Calculated properties

crystal	space group	method	remark	total magnetic moment per atom [μB per atom]	experiment
P1 S1 U1	P4/nmm, tetragonal	DFT (r2SCAN)	the magnetic order is undecided	0.85	saturation moment per atom 0.3433 μB (single crystal, 20 K, vibrating-sample magnetometry)
Cu1 Eu1 F1 Se1	P4/nmm, tetragonal	DFT (r2SCAN)	the magnetic order is undecided	1.75	-
RaSeS	Fmmm	r2SCAN+rVV10	-	0.00	-
K1 La2 P1 Te2	P-3m1, trigonal	r2SCAN+rVV10	-	0.00	-
Cl13 Li5 Pb2	P-1, triclinic	r2SCAN+rVV10	-	0.00	-
CsYO2	P63/mmc	r2SCAN+rVV10	-	0.00	-
La3In	Fm-3m	DFT-PBE	-	0.00	-
Ge1 P1 Pt1	P2_13, cubic	DFT-PBE	-	0.00	-
ordered Ba0.5Sr0.5PaIr2	P2_1/m, monoclinic	DFT (r2SCAN)	-	0.00	-
N5 Ni2 Th3	Immm, orthorhombic	DFT (r2SCAN)	-	0.00	-
Cs3 Cu8 Se6	C2/m, monoclinic	DFT (r2SCAN)	-	0.00	-
B4 O7 Sr1	Pmn2_1, orthorhombic	DFT (r2SCAN)	-	0.00	-
Cu1 Gd1 O2	R-3m, rhombohedral	DFT (r2SCAN)	-	0.00	-
Au1 Sb1 Y1	F-43m, cubic	r2SCAN+rVV10	-	0.00	-
Bi3ReO8	I213	DFT (r2SCAN)	-	0.00	-
Ag1 Pa1 Te3	Cm, monoclinic	r2SCAN+rVV10	the magnetic order is undecided	0.00	-
Cu11 K2 S7	C2, monoclinic	DFT (r2SCAN)	-	0.00	-
Cs2 Cu2 Se4 Ti1	P4_2/mcm, tetragonal	DFT (r2SCAN)	-	0.00	-
ThIr3	R-3m	DFT-PBE	-	0.00	-
FeRu4Si5	R-3m	DFT (r2SCAN)	-	0.00	-
Ba3 Cs1 Si4	P2_1/m, monoclinic	DFT-PBE	-	0.00	-
ordered LaGa0.5Al0.5O3	R-3, rhombohedral	DFT (r2SCAN)	-	0.00	-
Mg2 Zr1	P4/nmm, tetragonal	DFT (r2SCAN)	-	0.00	-
defect chalcopyrite ZnGa2Te4	-	r2SCAN+rVV10	-	0.00	-